First-principles data

Compound	Space group	System	experimental value	Method	Remark	Result
Li3AlGa2S6	C2, monoclinic	sheet, 2 layers	-	PET-OMat-S+D3(BJ) (machine-learned potential)	-	cleaving energy 0.36 J/m2
face-centered cubic Ni	-	-	volume 10.94 Å³/atom (diffraction)	GGA-PBE	-	volume 10.9 Å^3/atom
Hf5SiN8	F-43m, cubic	-	-	GGA-PBEsol	-	cell parameter a 8.799 angstrom
Mg2AuAgZn2	P-6m2	Al substituting for Zn (next to 3 Au), 1 in 12	-	GGA-PBE	-	cell parameter a 4.530 angstrom; unit cell dimension c 5.952 angstrom; average bond length at the dopant site (3 nearest neighbors) 2.569 angstrom; lattice volume change on a per-atom basis 0.587 %
GaAlS3(010) surface	Cc, monoclinic	6.4 Å film	-	GGA-PBEsol	-	electron affinity (EA) 3.85 eV
GaBAsSb(11-20) surface	R3m, rhombohedral	7.7 Å film	-	PBE+D3(BJ)	-	ionisation energy 4.83 eV
CaGe2(11-20) surface	P-3m1, trigonal	10.1 Å film	-	rev-vdW-DF2	doubtful: it includes the strain energy of another functional's geometry	surface energy 0.85 J/m2
InScO3	R3c, rhombohedral	Pb dopant on an In site (PbIn), 1 in 8	-	HSE06	doubtful	calculated largest eigenvalue gap in the neighborhood of the Fermi level 1.563 eV
Al3BP4	Cm	(010) surface, 3.7 Å film	-	PBE+D3(BJ)	-	electron affinity (EA) 3.85 eV
CoNi3Si4	R3, rhombohedral	Al dopant on a Si site (AlSi) (next to 1 Co, 6 Ni and 6 Si), 6.25% Al	-	LDA	doubtful: the average over energy may be far from the value at the Fermi level itself, and can even change the other way	DOS within ~0.4 eV of E_F 0.345 states/eV per atom
monoclinic BaBiO3	C2/m, monoclinic	-	-	r²SCAN	-	ΔE_f -1.99 eV atom⁻¹
Rb5CuSe3	P31m, trigonal	Sb dopant on a Se site (SbSe), 1 in 9	-	r2SCAN+D4	doubtful: it includes the strain energy of another functional's geometry	substitution energy E_sub 2.38 eV